monoclinic Fe1 In1 O8 Ta2 (space group Cm) | OFR2 | net spin moment 0.42 μB/atom
Fe2CoNi (space group Pmmm), (110) surface, 4.0 Å film | r2SCAN | net spin moment 2.11 μB/atom
Co5Cu (space group P-6m2) | HSE06 (remark: doubtful: the run may have ended in a false, metastable or unconverged electronic or spin state) | net spin moment 1.60 μB/atom
trigonal Cr1 Fe3 Sb4 (10-10) (space group P-3m1), 10.2 Å thick film | HSE06 | net spin moment 1.38 μB/atom
orthorhombic Cr1 Hf2 N3 (001) (space group Immm), 9.2 Å thick film | N12 | net spin moment 0.40 μB/atom
tetragonal Co3 Pt1 (100) (space group I4/mmm), 9.0 Å thick film | PBEsol | net spin moment 1.44 μB/atom
RbNiBr3 (space group P63/mmc), (11-20) surface, 14.5 Å film | r2SCAN+rVV10 (remark: not the ground state) | net spin moment 0.40 μB/atom
cubic Mn2FeGa | r2SCAN | net spin moment 1.75 μB/atom; vs experiment: Mn2FeGa (tetragonal Heusler (D0_22-type), I4/mmm): saturation moment per atom = 0.1775 μB (5 K, magnetometry)
orthorhombic Cr2 N5 Ti3 (001) (space group Immm), 21.9 Å thick film | PBEsol | net spin moment 0.42 μB/atom
trigonal Fe3 La2 (10-10) (space group P-3m1), 3.5 Å thick film | HISS | net spin moment 1.13 μB/atom
cubic Mg1 Tm1 (110) (space group Pm-3m), 5.4 Å thick film | PBEsol+SOC | net spin moment 0.51 μB/atom
NbCo2Te3 (space group P21/m), sheet, 1 layer | HSE06 | net spin moment 0.48 μB/atom
monoclinic F2 H2 O1 V2 (space group C2/c) | HISS | net spin moment 0.57 μB/atom
tetragonal Mn4 Nb5 W1 (110) (space group P4/mmm), 8.7 Å thick film | optB88-vdW | net spin moment 0.38 μB/atom
orthorhombic Co1 In2 (010) (space group Fddd), 4.7 Å thick film | HSEsol | net spin moment 0.55 μB/atom
ZrSc3Co8Al4 (space group Pm-3m) | r2SCAN (remark: doubtful) | net spin moment 0.23 μB/atom
hexagonal thallium cobalt trichloride (TlCoCl3) (space group P6_3/mmc) | PBEsol | net spin moment 0.60 μB/atom
tetragonal Ge2 Pd2 Tb1 (100) (space group I4/mmm), 4.2 Å thick film | r2SCAN | net spin moment 1.22 μB/atom
Ni4 Pd1, film, in (100) orientation,, t_film ≈ 7 Å, surface ∥ parent {211}_cubic, outermost Ni → Pt | PBEsol | net spin moment 0.51 μB/atom
Cu2CoBr4 (space group I-42m) | r2SCAN | net spin moment 0.43 μB/atom
BaFe2Se4 (space group I4/m), (100) surface, 3.8 Å film | r2SCAN | net spin moment 0.86 μB/atom
orthorhombic Co4 Nb3 Si4 Ta1 (space group Pmm2) | HSE06 | net spin moment 0.68 μB/atom
monoclinic Np1 Se3 (space group P2_1/m), atomically thin sheet, 1 monolayer | r2SCAN+D3(BJ) | net spin moment 0.75 μB/atom
orthorhombic samarium(III) sulfide (Sm2S3) (space group Pnma) | PBEsol | net spin moment 2.00 μB/atom
Cu1 Pt2, film, in (0001) orientation,, ~13 Å thick, outermost Pt replaced by Ni | r2SCAN (remark: doubtful) | net spin moment 0.24 μB/atom
tetragonal Al4 Cr1 Ru5 (110) (space group P4/mmm), 6.3 Å thick film | r2SCAN+rVV10 (remark: doubtful) | net spin moment 0.11 μB/atom
O4 Ti1 V1, film, in (010) orientation,, film thickness ca. 8 Å, Miller indices {100} in the underlying tetragonal lattice, S substitution at the outermost O positions | HSE06 | net spin moment 0.17 μB/atom
Ti6TaCo5 (space group Immm), (001) surface, 18.9 Å film | PBEsol | net spin moment 0.04 μB/atom
InCdTiCl6 (space group P312), (11-20) surface, 9.9 Å film | HSE06 | net spin moment 0.11 μB/atom
Rh6NiPt (space group Cmmm) | HSE06 (remark: doubtful) | net spin moment 0.45 μB/atom
rhombohedral Co1 W1 (11-20) (space group R-3m), 5.4 Å thick film | optB88-vdW | net spin moment 0.30 μB/atom
rhombohedral F2 Ni1 Pd1 (11-20) (space group R-3m), 4.3 Å thick film | BLYP | net spin moment 0.49 μB/atom